Simulation summary

We ran r2SCAN on Pd5PbSb (P4/mmm) and found that its E_form is -0.37 eV per atom.
We ran LDA on CoSi2 (Pnnm) and found that its volume is 12.8 Å^3/atom. In experiments on CoSi2 (Fm-3m), the volume is 12.87 Å³/atom (diffraction).
When C4H4O2 (#4) (+3% biaxial strain in (001), no Poisson relaxation) is calculated with G0W0+BSE, the lowest direct exciton binding energy is 3.071 eV, the first bright exciton energy EX is 5.379 eV and the refractive index at 589 nm including excitonic effects is 1.563.
We ran SevenNet-l3i5+D3(BJ) (machine-learned potential) on C16H22Br6F2N2Pb (P-1) and found that its volume is 12.0 Å^3/atom.
We ran OFR2 on Ga2Sb2Se3Te3 (#44) (at the lattice parameters of Sc2Sb2Se3Te3) and found that its density of states N(E) averaged over approximately EF ± 0.2 eV is 0.451 states/eV per atom.
When MnScF5 (#15) is calculated with r2SCAN (remark: without LO-TO splitting), the highest Γ-point phonon frequency is 592 cm⁻¹.
We ran rVV10 on tetraphosphorus nonasulfide (#14) (ε_[100] = -2%, uniaxial) and found that its volume is 24.6 Å^3/atom. When unstrained P4S9 (P21/c) is measured, the volume is 25.03 Å³/atom (diffraction).
We ran PBEsol on NiMnSrSi2 (#5) and found that its magnetization M is 0.23 μB per atom.
When Al2ZnN (Cmcm) is calculated with PET-OMat-S (machine-learned potential), the lowest Γ-point phonon frequency excluding acoustic modes (imaginary reported as negative) is -35.09 cm⁻¹.
When carbon diselenide (#136) is calculated with HSE12s, the calculated electronic band gap is 2.98 eV.
When LiBaSrO6At (F-43m) is calculated with HSE06, the calculated electronic band gap is 2.72 eV.
When TlMgSbBr6 (P-31c) is calculated with MS2 (remark: doubtful: it includes the strain energy of another functional's geometry), the E_form is -1.05 eV per atom.
We ran N12-SX on C2F3N (#36) (at 3 GPa) and found that its calculated electronic band gap is 8.63 eV.
When TiSnSSe3 (#6) is calculated with r²SCAN+rVV10, the volume is 23.9 Å^3/atom.
When Bi2NiCoIn2 (#160) (at the lattice parameters of In2CoNiSb2) is calculated with PBEsol+DMFT, the largest local d moment surviving at long times in the paramagnet is 0.138 μ_B, the max. d-shell μ_inst is 1.338 μ_B and the quasiparticle mass renormalisation is 1.234.
When NaLiGeTeO6 (R3) (+2% biaxial strain in the (0001) plane) is calculated with PET-MAD-S 1.6 (machine-learned potential), the E_strain is 9.728 meV per atom and the avg. in-plane stress (+ = tension) is 6.512 GPa.